formula; space group; system; measured; theory; B_0 [GPa]
orthorhombic Bi2Ga4O9; No. 55; -; bulk modulus = 102 GPa (synchrotron powder XRD in diamond anvil cell); optB88-vdW; 93
FeOCl; Pmmn; -; bulk modulus = 45 GPa (FeOCl type, 6 K, XRD equation of state); optB86b-vdW; 41
rock-salt MgS; No. 225; -; bulk modulus = 78.9 GPa; OFR2; 82
cubic ClNaO3; -; -; bulk modulus = 26 GPa (single crystal, 298 K, from single-crystal elastic constants); optB86b-vdW; 30
bütschliite C2CaK2O6; -; -; bulk modulus = 46.9 GPa (single crystal, 295 K, single-crystal and powder synchrotron XRD in a diamond anvil cell); PBE0, Reuss's bound, as under hydrostatic pressure; 41
orthorhombic Cu2Y; No. 74; -; -; SCAN; 89
L12 FeNi3; Pm-3m; -; -; vdW-DF-cx; 220
YAB (Al3B4O12Y); No. 155; -; -; PBE0, Reuss's bound, as under hydrostatic pressure; 195
AlB2-type B2Zr; No. 191; -; bulk modulus = 240.1 GPa (single crystal, 300 K, rectangular parallelepiped resonance); PBE+D3; 251
Pb; Fm-3m; on the r2SCAN structure; bulk modulus = 46 GPa (293 K); RPA; 52
Ca3Cr2Si3O12; Ia-3d; -; bulk modulus = 164.2 GPa (polycrystal, 300 K, X-ray compression); r²SCAN+D4; 164
ZrGeO4; I41/a; -; bulk modulus = 238 GPa (high-pressure angle-dispersive powder X-ray diffraction); optB88-vdW; 212
ReB4; P63/mmc; -; -; r²SCAN+D4; 327
rhombohedral C2K2MgO6; No. 166; -; bulk modulus = 57 GPa (single crystal, synchrotron single-crystal XRD in a diamond-anvil cell); LAK; 73
tetragonal spinel Mn3O4; -; -; bulk modulus = 137.4 GPa; revPBE, under hydrostatic pressure; 96
hexagonal La2O3; No. 164; -; bulk modulus = 113 GPa (A-type hexagonal); PET-OMat, Reuss's bound at 300 K, on a structure that the potential relaxed and DFT didn't; 99
geikielite (MgO3Ti); No. 148; -; bulk modulus = 161 GPa (single crystal, high-pressure single-crystal X-ray diffraction); vdW-DF3-opt2; 170
La2Zr2O7; Fd-3m; -; bulk modulus = 168 GPa (powder, synchrotron XRD in a diamond anvil cell); BEEF-vdW; 153
calcite-type CMgO3; -; -; bulk modulus = 112 GPa (calcite type, acoustic measurement); r2SCAN; 117
smithsonite (ZnCO3); R-3c; -; bulk modulus = 124 GPa; LAK; 139
skutterudite As3Ir; -; r²SCAN-relaxed geometry; bulk modulus = 150 GPa (skutterudite); RPA; 143
MgFe2O4; Imma; -; MgFe2O4 (spinel, Fd-3m): bulk modulus = 170.5 GPa (300 K, powder XRD equation of state); revPBE; 149
c-BP; -; r²SCAN-relaxed geometry; bulk modulus = 169 GPa; RPA; 171
AlB2-type B2Hf; No. 191; -; bulk modulus = 222 GPa; r²SCAN+rVV10; 260
orthorhombic F3MgNa; No. 62; -; bulk modulus = 75.7 GPa (orthorhombic perovskite, single crystal, 298 K, adiabatic); r²SCANh; 79
tetragonal B2CNi2Y; No. 139; -; bulk modulus = 180 GPa (body-centred tetragonal borocarbide, single crystal, resonant ultrasound spectroscopy); LAK; 180
cubic GaSb; -; -; bulk modulus = 56 GPa (polycrystal, 298 K); HSEsol; 58
cubic Bi12O20Si; No. 197; -; bulk modulus = 63 GPa (powder, synchrotron X-ray diffraction under pressure); BEEF-vdW; 51
hcp Tl; -; -; bulk modulus = 35.9 GPa (300 K); r2SCAN; 32
spinel Fe2O4Zn; No. 227; -; bulk modulus = 174 GPa (powder, synchrotron X-ray diffraction in He or Ne); HSE06+D3; 193
yttrium gallium garnet (Ga5O12Y3); -; -; bulk modulus = 175 GPa (garnet, single crystal, from measured elastic constants, Brillouin scattering); PBEsol; 169
CuCrO2; R-3m; -; bulk modulus = 156 GPa (3-layer polytype, powder, synchrotron XRD in diamond anvil cell); optB88-vdW, Reuss's bound, as under hydrostatic pressure; 136